1. In3PAsSb (space group Imm2), (100) surface, 10.9 Å film: HSE06 valence band maximum below the vacuum level 5.0 eV
2. NaS2 (space group I-42d), neutral S vacancy (2-fold site), 24-atom cell: HSE06@PBE theoretical largest Eg near the Fermi energy 2.430 eV, theoretical energy of the lowest unoccupied state relative to the highest occupied state 2.430 eV
3. TiSrO3 (space group P4/mmm), substitutional N impurity at the O site (site 2 of 2), under +1% of biaxial strain in the (001) plane, 8.33% N: PBEsol unit-cell parameter a 3.935 angstrom, c 3.901 angstrom, ⟨d⟩ from the doped site to its 2 NNs 1.944 angstrom, volumetric strain based on volume per atom 0.830 %
4. AlGaN2(11-20) slab (space group P3m1), 4.8 Å film: PBE valence band maximum below the vacuum level 5.4 eV
5. TiZrO4(100) slab (space group I-4m2), 3.9 Å film: HSE06 theoretical minimum direct band gap 5.553 eV; vs expt.: bulk TiZrO4 (alloy, Pbcn): band gap = 3.65 eV (diffuse reflectance at room temperature)
6. Sn2GeSi (space group P3m1), Sb substituting for Si (next to 4 Sn), 1 in 8: LDA substitution energy 0.3 eV
7. Al2Y3(100) slab (space group P4_2/mnm), 12.4 Å film: PBE mean nearest-neighbour distance 2.989 angstrom, separation of the film's two opposite outermost atomic planes 11.50 angstrom, separation of the closest pair of atoms 2.752 angstrom
8. ZrHfSi2O8 (space group I-4m2), neutral Si vacancy (site 1 of 2), 36-atom cell, from the pure elements: WC (remark: doubtful: it includes the strain energy of another functional's geometry) defect formation energy 14.8 eV